Simulation summary

- WVSn2S8 (C2/m), +1.5% uniaxial strain along [010], other dimensions held: DFT (PBEsol) mean density of states in a window of roughly ±0.4 eV centred on E_F 0.469 states/eV per atom, strain energy 0.508 meV atom⁻¹, uniaxial stress σ (positive in tension) 0.594 GPa
- Co1 Ni4 Pt3 Si8 (No. 8): DFT (PBEsol) cell length a 10.52 angstrom, cell parameter along the b axis 6.829 angstrom, c-axis length 5.764 angstrom, mass per unit volume 8.854 g/cm^3, average nearest-neighbor distance 2.302 angstrom, interaxial angle β in the conventional cell 90.41 °
- alpha-GaPO4 (P3121), +1.5% biaxial strain in the (0001) plane: SevenNet-0+D3(BJ) (machine-learned potential) strain energy 1.211 meV atom⁻¹, average in-plane normal stress (+ tensile, − compressive) 0.966 GPa
- Te1 Zn1 (No. 194), at the lattice parameters of MnTe: DFT (PBE) average nearest-neighbor distance 2.868 angstrom, average Zn-site bond length (8 nearest neighbors) 2.957 angstrom
- Hg1 S2 Zn1 (No. 186): WC enthalpy of formation -0.53 eV atom⁻¹
- O6 Sn1 Sr2 Ti1 (No. 87), uniaxial [100] strain of -1.6%: rigid-ion Morse (force field) (remark: doubtful: this method may have relaxed the cell to another structure than the given one) volume per atom 12.6 Å³ per atom
- Cd1 Mg1 Te3 Zn1 (No. 156), biaxially strained by +1% in the (0001) plane, cell otherwise fixed: DFT (PBE) average nearest-neighbor distance 2.775 angstrom, distance from magnesium to the closest atom in its first coordination shell 2.816 angstrom, longest center-to-vertex distance in the Mg coordination polyhedron 2.827 angstrom
- Ge1 S1 (No. 160), biaxially strained by -2% in the (0001) plane: GW (G0W0@LDA) (remark: doubtful: the gap is so narrow that the bands may be crossed or inverted) calculated smallest valence-to-conduction band gap at the same k-point 0.407 eV; vs measured: unstrained Ge1 S1 (Pnma): smallest direct gap = 1.59 eV (single crystal, 295 K, photoreflectance)
- Fe1 Hf1 La2 S6 (No. 225): DFT (LDA) volume per atom 19.2 Å³ per atom
- CsCl-type LiHg (Pm-3m): PBE+D3 mean density of states in a window of roughly ±0.2 eV centred on E_F 0.296 states/eV per atom, mean magnitude of the group velocity on the Fermi surface 12.10 10⁵ m/s, shear modulus (VRH average) 17.20 GPa, Young's modulus (Voigt–Reuss–Hill average) 43.83 GPa, C11 44.03 GPa, C12 26.57 GPa
- Hg6 S3 Se2 Te1 (No. 156): Stillinger-Weber (force field) lowest zone-center optical phonon frequency (negative if imaginary) 22.46 cm-1
- Sb1 Sc1 Se2 Te2 (No. 187): MACE-MPA-0 (machine-learned potential) (remark: doubtful: it includes the strain energy of another functional's geometry) enthalpy of formation -0.58 eV atom⁻¹